Calculated properties

HSE06@PBE predicts that a 2D form of Al3TeSeS has a calculated direct band gap of 2.552 eV.

GLLB-SC gives MoWO6 [Amm2, orthorhombic] (at p = 6 GPa) a calculated direct band gap of 2.829 eV.

PBE0@PBE gives a 2D form of Mo2WS4TeSe (biaxial strain ε∥ = -1.5%) a calculated direct band gap of 3.115 eV.

DFT-LDA predicts that W2TeO9 [Cmmm, orthorhombic] (at p = 10 GPa) has a calculated direct band gap of 1.076 eV.

HSE06@PBE predicts that Ga8PAs6Sb [Pmm2] (+1% biaxial strain in the (001) plane) has a calculated direct band gap of 0.984 eV.

HSE06 hybrid DFT gives GaBP2 [P-6m2, hexagonal] a calculated direct band gap of 1.271 eV.

GGA-PBEsol predicts that SnPbO3 [Amm2, orthorhombic] has a calculated direct band gap of 1.678 eV. When SnPbO3 (Fd-3m) is measured, the band gap is 2.8 eV (powder, UV-vis diffuse reflectance).

WC gives ZnO [Fm-3m, cubic] (fixed NiO cell) a calculated direct band gap of 3.805 eV. In experiments on unstrained ZnO (P63mc), the band gap is 3.4 eV (298 K).

HSE06@PBE predicts that NbTaLiNaO6 [C2, monoclinic] (+1% (100) biaxial strain) has a calculated direct band gap of 5.934 eV.

WC gives AlInSc2O6 [R3, rhombohedral] (at p = 2 GPa) a calculated direct band gap of 3.743 eV.

GW (G0W0 from PBE) predicts that NaInO2 [R-3m] (+2.4% biaxial strain in the (0001) plane) has a calculated direct band gap of 3.081 eV. When unstrained NaInO2 (rhombohedral delafossite, R-3m) is measured, the band gap is 3.9 eV (powder, diffuse reflectance spectroscopy).

HSEsol gives NbLaO4 [Cmmm, orthorhombic] a calculated direct band gap of 3.912 eV. In the lab, NbLaO4 (monoclinic fergusonite, C2/c) shows a band gap of 4.35 eV (powder, UV-vis diffuse reflectance).

GFN1-xTB (tight binding) gives 24R-SiC [R3m, rhombohedral] (-0.5% (0001) biaxial strain) a calculated direct band gap of 2.833 eV. In the lab, unstrained SiC (3C, F-43m) shows a smallest direct gap of 6.0 eV (298 K).

GW (G0W0 from PBE) predicts that 1T-HfS2 (+1% axial strain in the [11-20] direction) has a calculated direct band gap of 2.844 eV.

HSE06@PBE predicts that Ga2In2SSe3 [P3m1, trigonal] (+2% (0001) biaxial strain) has a calculated direct band gap of 0.853 eV.

GW (G0W0 from PBE) predicts that BN [P-6m2, hexagonal] (relaxed from P-6m2) has a calculated direct band gap of 5.875 eV. When BN (hexagonal (layered), P63/mmc) is measured, the smallest direct gap is 6.42 eV (film, 300 K, photocurrent excitation spectroscopy).